DFT results

| Compound | Symmetry | Case | Functional | Volume [Å³/atom] | expt. |
|---|---|---|---|---|---|
| LaYCu₂S₄ | P3̄m1, no. 164 | +1.5% biaxial strain in the (11-20) plane | PBEsol | 27.1 | - |
| MnV4W | F-43m | - | r²SCAN | 13.9 | - |
| ZrTi₂Pd | P4/mmm, no. 123 | - | PBEsol | 17.1 | - |
| BaZnO2 | P3121 | - | MACE-MPA-0+D3(BJ) (machine-learned potential) | 17.2 | volume = 16.84 Å³/atom (diffraction) |
| chalcopyrite silver gallium selenide | - | - | LDA | 23.5 | volume = 24.42 Å³/atom (diffraction) |
| ScPt₂Ga | P4/mmm, no. 123 | - | PET-OMAD-S (machine-learned potential) | 16.0 | - |
| Cu₂HgSnTe₄ | I4̄2m, no. 121 | +0.75% biaxial strain in the (001) plane | r2SCAN+D3(BJ)-ATM | 30.0 | - |
| KLiZnTe₂ | I4̄m2, no. 119 | - | PBEsol | 27.6 | - |
| CoC₂N₂SeS | Cm, no. 8 | - | r2SCAN+rVV10 | 16.9 | - |
| MgLaCd₂ | Fm3̄m, no. 225 | - | LDA | 23.6 | - |
| Ni₂AuCd | P4/mmm, no. 123 | -0.5% uniaxial strain along [100] | PET-MAD-S 1.6 (machine-learned potential) | 14.2 | - |
| MgCd₂Hg₂Te₅ | Imm2, no. 44 | - | LDA | 33.6 | - |
| Sc₂AuAg₃ | P4mm, no. 99 | - | r²SCAN | 18.5 | - |
| Ti3Sn | Pm-3m | -0.5% uniaxial strain along [111] | HSE06 | 17.8 | - |
| Cd₂HgTe₃ | P3m1, no. 156 | - | PBEsol | 34.3 | - |
| GaAl₃PAs₃ | R3m, no. 160 | - | SevenNet-l3i5 (machine-learned potential) | 22.8 | - |
| NaCu₃SSe | P3m1, no. 156 | - | LDA | 19.9 | - |
| Pd4CuSi3 | P4/mmm | - | PET-MAD-S 1.6 (machine-learned potential) | 13.7 | - |
| AlIn6GaN8 | P3m1 | - | PET-OMAD-S (machine-learned potential) | 14.4 | - |
| Cd₃HgBi₄As₄ | P3m1, no. 156 | - | MACE-MPA-0 (machine-learned potential) | 28.5 | - |
| BeZnTe₂ | P4̄m2, no. 115 | - | r²SCAN | 25.5 | - |
| MgZnO2 | Cmmm | at 1.5 GPa | r²SCAN | 12.2 | - |
| YZnNiGe₂ | I4̄m2, no. 119 | - | PET-OMat-S (machine-learned potential) | 17.1 | - |
| Cd₃Ga₃As₃SeS₂ | Cm, no. 8 | - | HSE06 | 24.6 | - |